Calculated properties

We ran DFT-PBE on TaNbC (P3m1) (remark: without LO-TO splitting) and found that its highest phonon wavenumber at q = 0 (without LO–TO splitting) is 630 cm^-1.
When ordered Zr0.5Hf0.5WSi2 (Pm) is calculated with SevenNet-l3i5 (machine-learned potential) (remark: doubtful: it relaxed to a cell whose proportions differ from the given one's by over 8%; without LO-TO splitting), the highest phonon wavenumber at q = 0 (without LO–TO splitting) is 453 cm^-1.
When Zn2AgAuPd2 (P-6m2) is calculated with SevenNet-l3i5 (machine-learned potential) (remark: without LO-TO splitting), the highest phonon wavenumber at q = 0 (without LO–TO splitting) is 192 cm^-1.
When a 2D slab of BiSbCl6 is calculated with DFT-PBEsol (remark: without LO-TO splitting), the highest phonon wavenumber at q = 0 (without LO–TO splitting) is 264 cm^-1.
Measurements on Mg (hcp, P63/mmc) at ambient pressure find a highest zone-centre phonon of 7.23 THz (290 K, Γ3+ mode, from force-constant fit to measured phonon data). When hcp Mg (P63/mmc) (at 4 GPa) is calculated with DFT-r2SCAN (remark: without LO-TO splitting), the highest phonon wavenumber at q = 0 (without LO–TO splitting) is 303 cm^-1.
When unstrained SnO2 (rutile, P42/mnm) is measured, the highest zone-centre phonon is 782 cm⁻¹ (single crystal, B2g). We ran DFT-PBEsol on anatase-type SnO2 (+2.4% biaxial strain in the (001) plane, other dimensions held) (remark: without LO-TO splitting) and found that its highest phonon wavenumber at q = 0 (without LO–TO splitting) is 654 cm^-1.
Experiment gives unstrained SiC (3-layer polytype, F-43m) a highest zone-centre phonon of 795 cm⁻¹ (Raman). When 4H-SiC (P63mc) (-0.8% uniaxial strain along [0001]) is calculated with DFT-PBEsol (remark: without LO-TO splitting), the highest phonon wavenumber at q = 0 (without LO–TO splitting) is 917 cm^-1.
In the lab, NbKO3 (R3m) shows a highest zone-centre phonon of 600 cm⁻¹ (A1(TO) frequency). When rhombohedral perovskite NbKO3 is calculated with DFT-r2SCAN (remark: without LO-TO splitting), the highest phonon wavenumber at q = 0 (without LO–TO splitting) is 592 cm^-1.
We ran PET-OMat-S (machine-learned potential) on PtCo3Si4 (R3) (remark: without LO-TO splitting) and found that its highest phonon wavenumber at q = 0 (without LO–TO splitting) is 394 cm^-1.
We ran DFT-PBEsol on LaZnKH6 (P3m1) (+3% shear strain between [0001] and [1-100]) (remark: without LO-TO splitting) and found that its highest phonon wavenumber at q = 0 (without LO–TO splitting) is 1307 cm^-1.
When CuCoMn2Sb2 (R3m) is calculated with PET-OMat-S (machine-learned potential) (remark: without LO-TO splitting), the highest phonon wavenumber at q = 0 (without LO–TO splitting) is 234 cm^-1.
When NaS (P63/mmc) at ambient pressure is measured, the highest zone-centre phonon is 450 cm⁻¹ (powder, Raman). We ran DFT-PBE on beta-NaS (P63/mmc) (at 6 GPa) (remark: without LO-TO splitting) and found that its highest phonon wavenumber at q = 0 (without LO–TO splitting) is 454 cm^-1.
When AsAl2BN4 (Cm) is calculated with PET-MAD-S 1.6+D3(BJ) (machine-learned potential) (remark: without LO-TO splitting), the highest phonon wavenumber at q = 0 (without LO–TO splitting) is 957 cm^-1.
We ran revPBE on Sn4PdAu3 (P-3m1) (remark: without LO-TO splitting) and found that its highest phonon wavenumber at q = 0 (without LO–TO splitting) is 164 cm^-1.
We ran MEAM (force field) on CuPt3 (Pmmm) (at 7.5 GPa) (remark: without LO-TO splitting) and found that its highest phonon wavenumber at q = 0 (without LO–TO splitting) is 203 cm^-1.
Experiment gives GaSb (F-43m) a highest zone-centre phonon of 226 cm⁻¹ (by Raman scattering, on a bulk sample). We ran PW91 on zinc-blende GaSb (F-43m) (+4.5% biaxial strain in the (001) plane) (remark: without LO-TO splitting) and found that its highest phonon wavenumber at q = 0 (without LO–TO splitting) is 199 cm^-1.